HgCd2S2Se (Imm2, orthorhombic) | DFT-PBEsol | frequency of the lowest Γ-point optical mode (negative values denote imaginary frequencies) 29.93 1/cm
SnCu2Ni (P4/mmm, tetragonal) | DFT (LDA) | E_f -0.07 eV atom⁻¹ [experiment: SnCu2Ni (alloy, Fm-3m): formation enthalpy = -56.39 kJ/mol (298 K, tin solution drop calorimetry)]